DFT results

formula & space group & case & theory & remark & result & observed \\
\hline
InAl$_{5}$N$_{6}$ & P3m1 & - & mBJ & - & theoretical minimum vertical band gap 2.354 eV & - \\
YBiCr$_{2}$O$_{6}$ & R3 & (0001)-plane biaxial strain: +3.6% & DFT (PBE) & - & maximum atom-resolved spin moment 2.722 μB; strain-induced change in total energy 21.41 meV atom⁻¹; average of the two in-plane principal stresses (tension taken as positive) 7.591 GPa & - \\
FeCoNi & Imm2 & +1% [010] uniaxial strain & DFT (PBEsol) & - & net magnetic moment μ 1.6 μB/atom & unstrained Fe0.333Co0.333Ni0.333 (alloy, Fm-3m): saturation moment per atom 1.702 μB (5 K, SQUID magnetometry) \\
Sc$_{3}$GaO$_{6}$ & R3 & (11-20)-plane biaxial strain: -1.5% & revTPSS & - & theoretical minimum vertical band gap 4.591 eV & - \\
HgSiBi$_{2}$ & P3m1 & - & DFT (PBEsol) & - & volume 34 Å³ per atom & - \\
cubic disilver oxide & - & - & PET-OMat-S (machine-learned potential) & without LO-TO splitting & maximum zone-center phonon frequency (no LO-TO splitting) 515 cm-1 & highest zone-centre phonon 540 cm⁻¹ (powder, 300 K, far-infrared absorption) \\
Y$_{2}$AlSi$_{2}$ & Immm & - & DFT-LDA & - & density of electronic states g(E) within roughly 0.2 eV on either side of the Fermi level 0.482 states/eV per atom & - \\
rock-salt CaS & Fm-3m & - & DFT (PBEsol) & without LO-TO splitting & maximum zone-center phonon frequency (no LO-TO splitting) 230 cm-1 & highest zone-centre phonon 229 cm⁻¹ (single crystal, infrared reflection) \\
silver(I) tellurite (Ag$_{2}$TeO$_{3}$) & C2/m & - & DFT (PBE) & doubtful & hole effective mass m$_{h}$* harmonically averaged over directions 1.329 m_e & - \\
TiNi3GeSi3 & Pm & - & PET-OMat-S (machine-learned potential) & doubtful: it relaxed to a cell whose proportions differ from the given one's by over 8% & lowest optical phonon frequency at Γ (imaginary shown as negative) 108.2 cm-1 & - \\
ordered Ga$_{0.5}$Al$_{0.5}$P & R3m & - & GFN1-xTB (tight binding) & - & volume 23 Å³ per atom & - \\
Bi$_{2}$Sb$_{2}$Se$_{3}$Te$_{3}$ & Cm & - & PET-OMat-S+D3(BJ) (machine-learned potential) & - & ΔE$_{f}$ -0.2 eV atom⁻¹ & - \\
ordered InSe$_{0.5}$S$_{0.5}$ & - & atomically thin sheet, in-plane uniaxial ε = +1%, ⊥ shortest lattice translation & DFT (PBEsol) & - & strain-induced change in total energy 0.544 meV atom⁻¹; uniaxial stress (tension positive) 0.522 N/m & - \\
FePtPdNi & Pmmm & - & SevenNet-0 (machine-learned potential) & - & lowest optical phonon frequency at Γ (imaginary shown as negative) 87.90 cm-1 & - \\
NaCl-type lithium hydride & - & - & HSE06 hybrid DFT & doubtful: the k-points may have missed a band edge, or a crossing of bands & theoretical minimum vertical band gap 3.993 eV & - \\
ordered Ge$_{0.5}$Si$_{0.5}$O$_{2}$ & P2$_{1}$2$_{1}$2 & at a pressure of 2 GPa & DFT (PBE) & - & maximum first-shell bond length around silicon 1.842 angstrom; relative change in volume ΔV/V$_{0}$ -0.758 % & - \\
phosphorus(III) iodide (PI$_{3}$) & P6$_{3}$ & - & rev-vdW-DF2 & - & elastic stiffness constant C$_{33}$ 14.12 GPa; elastic stiffness constant C$_{44}$ 6.35 GPa; ν (Hill average) 0.208 & - \\
ordered In$_{0.5}$Al$_{0.5}$Sb & P-4m2 & at a pressure of 2 GPa & DFT-LDA & without LO-TO splitting & maximum zone-center phonon frequency (no LO-TO splitting) 328 cm-1 & - \\
Na4SnO3 & Cc & -2.4% biaxial strain in the (100) plane & PBEsol+D3(BJ) & - & hole effective mass m$_{h}$* harmonically averaged over directions 2.141 m_e; strain-induced change in total energy 4.686 meV atom⁻¹; average of the two in-plane principal stresses (tension taken as positive) -2.115 GPa & - \\
Hf$_{2}$ZrC$_{3}$ & P2$_{1}$/m & - & DFT-LDA & doubtful: it includes the strain energy of another functional's geometry & relative energy vs. P2/m ordering -0.217 meV atom⁻¹ & - \\
LiAgP$_{2}$S$_{6}$ & C2 & (010)-plane biaxial strain: -1.5% & DFT (PBEsol) & - & length of lattice vector a 10.91 angstrom; length of lattice vector b 6.939 angstrom; c-axis lattice parameter 6.507 angstrom; ρ$_{calc}$ 3.076 g/cc; average distance from each atom to its closest neighbor 2.144 angstrom; minimum first-shell coordination distance d$_{min}$ of Ag 2.586 angstrom & - \\
Cs$_{2}$LiTe$_{3}$ & Cmcm & - & DFT (PBEsol) & - & ΔE$_{f}$ -0.8 eV atom⁻¹ & - \\
L12 TaCo$_{3}$ & - & - & DFT (PBE) & - & elastic stiffness constant C$_{44}$ 177.1 GPa; ν (Hill average) 0.261; aggregate compressional wave velocity V$_{P}$ 5.938 km/s; speed of sound (shear waves, polycrystal) 3.378 km/s; Debye temperature Θ$_{D}$ from the average sound velocity 488.1 K & - \\
ordered InTe0.25Se0.25S0.5 & P3m1 & - & PBE+D3(BJ) & doubtful: the gap is so narrow that the bands may be inverted & hole effective mass m$_{h}$* harmonically averaged over directions 0.246 m_e & - \\
ordered In$_{0.25}$Al$_{0.75}$P & P3m1 & (11-20)-plane biaxial strain: +1% & DFT (PBE) & - & electron effective mass 0.42 m_e & - \\
GaAlNP & P3m1 & - & DFT (PBEsol) & doubtful & elastic stiffness constant C$_{44}$ 41.04 GPa; ν (Hill average) 0.322; theoretical Vickers hardness (H$_{v}$, empirical model) 6.752 GPa; aggregate compressional wave velocity V$_{P}$ 6.697 km/s; speed of sound (shear waves, polycrystal) 3.434 km/s; Debye temperature Θ$_{D}$ from the average sound velocity 459.2 K & - \\
HgZnAsI & P3m1 & - & HSE06 hybrid DFT & - & theoretical minimum vertical band gap 0.566 eV & - \\
ordered CdSe$_{0.4}$Te$_{0.6}$ & I-4m2 & at a pressure of 1 GPa & DFT (PBE) & - & volume 33 Å³ per atom & - \\
palladium diphosphide (PdP$_{2}$) & C2/c & - & HSEsol & - & theoretical minimum vertical band gap 1.430 eV & - \\
face-centered cubic nickel & - & - & DFT (PBEsol) & doubtful & ρ$_{calc}$ 9.383 g/cc & density 8.902 g/cm³ (at STP) \\
SnSi$_{3}$CGe$_{3}$ & Pmm2 & (001)-plane biaxial strain: -1.2% & PET-OMAD-S (machine-learned potential) & - & volume 19 Å³ per atom & - \\
lithium gallium disulfide (LiGaS$_{2}$) & R-3m & - & DFT (PBE) & - & ΔE$_{f}$ -0.9 eV atom⁻¹ & - \\